When unstrained CoFe (Pm-3m) is measured, the saturation moment per atom is 2.4 μB (nearly complete atomic order). CoFe in Imma, #74 (biaxially strained by +1.6% in the (001) plane) was studied in PBEsol, where its net magnetic moment μ equals 2.18 μB/atom.
Within r²SCAN, CdHgAsBr in R3m, #160 (-2.4% strain applied along the [0001] axis) is found to have a strain energy E<sub>s</sub> of 2.644 meV/atom and a stress along the uniaxial loading direction (positive for tension) of -1.114 GPa.
ScAlSi2O7 in C2 was studied in r²SCAN, where its conduction-band effective mass equals 2.16 m₀.
PbSi<sub>3</sub>C<sub>3</sub>Sn in P3m1, #156 was studied in SevenNet-l3i5 (machine-learned potential) (remark: doubtful: it relaxed to a cell whose proportions differ from the given one's by over 8%), where its ΔH<sub>f</sub> equals 0.41 eV/atom.
Within PBE, Pb<sub>4</sub>C<sub>3</sub>Ge in P-43m, #215 is found to have an atomic volume of 22.3 Å3/atom.
Experimentally, LiTaO3 (R3c) has a smallest direct gap of 4.9 eV (298 K). Within HSE06@PBE, LiTaO3 in R-3c (remark: doubtful: the step to a band edge, which was taken from another method's bands, may not hold here) is found to have a calculated direct band gap of 5.224 eV.
Cu<sub>2</sub>Br<sub>3</sub> in R-3c, #167 was studied in PBE (remark: doubtful), where its ΔH<sub>f</sub> equals -0.35 eV/atom.
As measured, GaAs (F-43m) has a highest zone-centre phonon of 269.1 cm⁻¹ (polycrystal, 295 K, micro-Raman). Within PBE+D3(BJ), gallium arsenide (remark: without LO-TO splitting) is found to have a highest optical phonon frequency at Γ of 268 cm⁻¹.